{"formula": "ScPdAs", "sg": "F-43m", "xc": "PBEsol", "calculated VBM–CBM gap [eV]": 0.50}
{"formula": "MgAu2ZnGa", "sg": "P3m1", "xc": "r2SCAN+SOC", "average volume per atom [A^3/atom]": 18.1}
{"formula": "NbMoB2", "sg": "Pmc21", "xc": "HISS", "calculated VBM–CBM gap [eV]": 0.00}
{"formula": "Cs2MgI2Br2", "sg": "I4/mmm, No. 139", "xc": "LDA", "m_e* [m_e]": 0.36}
{"formula": "SnO2", "sg": "Pnma", "xc": "optPBE-vdW", "average volume per atom [A^3/atom]": 13.6, "lab value": "SnO2 (P42/mnm): volume = 11.91 Å³/atom (diffraction)"}
{"formula": "Sc7GaN8", "sg": "Cmmm", "xc": "PBEsol", "Debye temperature derived from elastic moduli [K]": 837.9}
{"formula": "GdGa3O6", "sg": "C2/m, No. 12", "xc": "mBEEF", "magnetic moment per atom [μB per atom]": 0.70}
{"formula": "Ga3As2Sb", "sg": "P63mc, No. 186", "xc": "HSE06", "calculated VBM–CBM gap [eV]": 0.31}
{"formula": "TaNiSi", "sg": "F-43m, No. 216", "xc": "HSE06", "c44 [GPa]": 87.79, "Hill-averaged Poisson ratio": 0.321, "longitudinal sound speed in the polycrystalline material [km/s]": 5.620, "polycrystalline shear wave velocity [km/s]": 2.885, "Debye temperature derived from elastic moduli [K]": 391.9}
{"formula": "La2AuO2", "sg": "I4/mmm, No. 139", "xc": "OFR2", "average volume per atom [A^3/atom]": 20.5}
{"formula": "LaYSn2", "sg": "P4/mmm, No. 123", "case": "same cell size and shape as LaYAl2", "xc": "HSE06", "mean density of states in a window of roughly ±0.2 eV centred on E_F [states/eV per atom]": 0.964, "mean carrier speed at the Fermi energy [10⁵ m/s]": 3.674}
{"formula": "Ta3Nb3CN2", "sg": "P3m1, No. 156", "xc": "PBEsol", "average volume per atom [A^3/atom]": 13.4}
{"formula": "Ba2TaNO3", "sg": "Cmcm", "xc": "r2SCAN", "remark": "doubtful: two programs disagree under PBEsol", "lowest zone-centre optic mode frequency (negative when imaginary) [cm-1]": -59.62}
{"formula": "Nb7Au", "sg": "P4/mmm, No. 123", "case": "P = 4 GPa", "xc": "rev-vdW-DF2", "average volume per atom [A^3/atom]": 17.6}
{"formula": "Cd4S2SeTe", "sg": "R3m, No. 160", "xc": "vdW-DF3-opt2", "average volume per atom [A^3/atom]": 28.6}
{"formula": "Cs2SnH6", "sg": "P-3m1, No. 164", "xc": "MACE-MPA-0 (machine-learned potential)", "remark": "without LO-TO splitting", "top zone-centre optical mode [cm-1]": 1486}